DFT results

With DFT (r2SCAN), we obtain for UCu2Ge2 [I4/mmm] a net magnetic moment of 0.00 μB per atom. In experiments on it, the saturation moment per atom is 0.348 μB (single crystal, 2 K, SQUID magnetometry).